Task: estimate the optB88-vdW result for Si4CGe3 (space group Amm2).
Answer: electronic DOS in a window of about ±0.4 eV centered on the Fermi energy 0.133 states/eV per atom

Task: estimate the GGA-PBE result for the CdN₂Si (112̄0) surface (space group R3m, No. 160) (film 7.9 angstroms in thickness).
Answer: γ_surf 0.28 J m⁻²

Q: What does GGA-PBEsol give for MgPbSSe (space group R3m, No. 160)?
A: The lattice parameter a is 3.983 Å and the cell parameter along the c axis is 20.00 Å.

Q: What does PET-OMat-S (machine-learned potential) give for the (010) surface of IrNiSi2 (space group Pmc21) (6.0 Å film)?
A: The γ_surf is 2.57 J m⁻².

Q: What does rev-vdW-DF2 give for C₅Hf₂NbTaW (space group Cm, No. 8)?
A: The electronic DOS in a window of about ±0.4 eV centered on the Fermi energy is 0.310 states/eV per atom and the ΔH_mix relative to Hf₂TaNb₂C₅ (C2/m) and Hf₂TaW₂C₅ (C2/m) is -3.415 meV per atom.

Q: What does GGA-PBEsol give for the (0001) surface of TiTa2 (space group P-3m1) (8.5 Å film)?
A: The electronic DOS in a window of about ±0.2 eV centered on the Fermi energy is 1.671 states/eV per atom.

Q: What does r²SCAN give for the CN₂Ta₃ (010) surface (space group Cm, No. 8) (film 8.9 angstroms in thickness)?
A: The work function φ is 4.58 eV.

Task: estimate the HSE06@PBE result for Al₂AsSb (space group P4̄m2, No. 115).
Answer: computed widest DOS gap near the Fermi level E_F 1.354 eV and computed HOMO-LUMO energy gap ΔE_HL 1.354 eV

Task: estimate the GGA-PBEsol result for Li2Na5AgO4 (space group C2/m) (remark: doubtful: it includes the strain energy of another functional's geometry).
Answer: ΔH_mix relative to LiAg₃O₂ (Ibam) and LiNa₃O₂ (Ibam) -53.78 meV per atom

Q: What does PBE0@PBE give for a sheet of 4H-PbI2 (space group P63mc) (1 layer)?
A: The computed E_g^dir is 4.308 eV.
As measured, PbI2 (P63mc) has an optical gap of 2.58 eV (nanostructure, 3 layers, 3 nm, 4 K, exciton photoluminescence peak wavelength).

Q: What does PBEsol+D3(BJ) give for neutral antisite phosphorus on the indium sublattice (P_In) in zinc-blende indium monophosphide (32-atom supercell, P-rich conditions) (remark: doubtful: it includes the strain energy of another functional's geometry)?
A: The E_form is 1.98 eV.

Task: estimate the DFT-LDA result for Ba2SrCaTi4O12 (space group Imm2).
Answer: average distance d_avg from Ca to the 12 nearest atoms 2.724 Å